## H2MnO2, 2D sheet
hybrid DFT (HSE06) results
ionization potential: 3.27 eV

## In3AsSb2 [No. 44], (100) surface, 9.2 Å film
DFT-PBE results
ionization potential: 4.68 eV

## Sn3S2Se4 [No. 146], 2D sheet, 2 layers
PBE+D3 results
remark: doubtful
ionization potential: 6.26 eV

## SiO2, (110) thin film, about 12 Å thick
PBEsol+D3(BJ) results
ionization potential: 7.81 eV

## TiO2 [No. 62], (001) surface, 4.5 Å film
DFT-PBEsol results
ionization potential: 6.43 eV
lab value: TiO2 (P42/mnm): ionisation energy = 7.36 eV (single crystal, (001) face, photoelectron spectroscopy)

## alpha-HGaO2 [Pnma], (010) surface, 7.4 Å film
DFT-PBE results
ionization potential: 6.64 eV

## α-PbO, 2D sheet, 2 layers
HSE06@PBE results
ionization potential: 5.02 eV

## GeSi3 [R3m], (11-20) surface, 3.9 Å film, hydrogen-capped
DFT-PBEsol results
ionization potential: 5.02 eV

## SnBiSbS4 [R3m], sheet, 1 layer
rVV10 results
remark: doubtful
ionization potential: 6.07 eV

## chalcopyrite MgSnAs2 [No. 122], (110) surface, 4.3 Å film
PBEsol+D3(BJ) results
ionization potential: 5.41 eV

## SnSeS [No. 1], 2D sheet, 1 layer
HSE06@PBE results
remark: doubtful
ionization potential: 6.83 eV

## H2P2ZrO6 [P-3m1], sheet, 1 layer
PBE+D3(BJ) results
ionization potential: 6.54 eV

## Mg4SiGe [P4/mmm], (101) surface, 7.2 Å film
DFT (LDA) results
ionization potential: 3.55 eV

## BiSb3Se2Te4, 2D sheet
DFT-PBE results
ionization potential: 5.00 eV

## InBP2 [No. 160], (11-20) surface, 3.6 Å film
PBE+D3(BJ) results
ionization potential: 5.37 eV

## W2S3Se [No. 8], 2D sheet, 2 layers
HSE06@PBE results
remark: doubtful
ionization potential: 5.29 eV

## HfZrO4 [I41/a], (110) surface, 5.4 Å film
vdW-DF-C09 results
ionization potential: 5.26 eV

## AlCl3, 2D sheet
DFT-PBEsol results
ionization potential: 7.95 eV

## InGa2AlP4 [Cm], (010) surface, 5.9 Å film
PBE+D3(BJ) results
ionization potential: 5.48 eV

## B1 AlN, (001) surface, 18.2 Å film
DFT (LDA) results
ionization potential: 5.01 eV
lab value: AlN (P63mc): ionisation energy = 9.5 eV (air-exposed epitaxial film, unchanged after sputter and anneal, synchrotron ARUPS)

## Zn4S2SeTe [No. 8], (010) surface, 4.0 Å film
DFT (LDA) results
ionization potential: 5.95 eV

## GaAlAs2 [No. 156], (11-20) surface, 16.0 Å film
HSE06@PBE results
ionization potential: 5.47 eV

## TiWO5 [No. 31], (100) surface, 3.8 Å film
DFT-PBEsol results
ionization potential: 6.89 eV

## Li4AgCuSb2 [No. 160], (11-20) surface, 11.5 Å film
DFT-PBE results
ionization potential: 3.56 eV